Calculated properties

Formula  Space group  Case  Theory  Result  experiment
Ni4 Re1  I4/m, tetragonal  -  DFT-r2SCAN  magnetic moment per atom 0.00 μ_B/atom  -
Al1 Cd1 Cl4  R-3, rhombohedral  -  r2SCAN+D4  crystal density 2.82 g/cc; E_hull (compound itself excluded from the hull) 2 meV per atom  -
cubic Rb2KFeF6  -  -  spin-polarised G₀W₀@r2SCAN  energy separation from the CBM up to the lowest empty d state in one-shot GW on r2SCAN 0.00 eV  -
H2 I1 Na1 Se1  Pmma, orthorhombic  -  r2SCAN+rVV10  ΔE_f -0.56 eV/atom  -
Nb1 Te4 Tl3  I-43m, cubic  -  r2SCAN+rVV10  ΔE_f -0.38 eV/atom  -
Cd1 Hg1 S2  P-4m2, tetragonal  -  DFT-HSE06  calculated E_g 1.19 eV  -
Li1 Na2 Pt3  P63/mmc, hexagonal  -  DFT-r2SCAN  average volume per atom 17.2 A^3/atom  -
copper(I) orthovanadate  C2/c, monoclinic  -  DFT-HSE06  calculated E_g 1.58 eV  Cu3VO4 (I-42m): optical gap = 1.17 eV (roughly, at an unstated temperature, by diffuse reflectance, on a powder)
F6 Li1 Rb1 Si1  P312, trigonal  -  DFT-r2SCAN  average volume per atom 14.6 A^3/atom  -
Ca3 Mn1 O5 Sr1  R3m, rhombohedral  -  r2SCAN+U  magnetic moment per atom 0.00 μ_B/atom  -
Cr1 K1 La1 O6 Os1  F-43m, cubic  -  DFT-r2SCAN  ΔE_f -2.21 eV/atom  -
VMoO5F  Pm  -  r2SCAN+rVV10  magnetic moment per atom 0.00 μ_B/atom  -
Cr1 N3 V2  R-3m, rhombohedral  no spin  DFT-PBE  ΔE_f -0.91 eV/atom  -
Cs2 K1 Mn1 O4  Cmc21, orthorhombic  -  a search for the first decomposition (r2SCAN+U), in part estimated by learned potentials  weight fraction released as O2 in the first step 1.5 %  -
Si6 Ta2 Zr1  C222, orthorhombic  -  DFT-r2SCAN  B_0 174 GPa  -
F6 Fe1 Mn1  C2/c, monoclinic  -  r2SCAN+U  crystal density 2.69 g/cc; E_hull (compound itself excluded from the hull) 43 meV per atom  -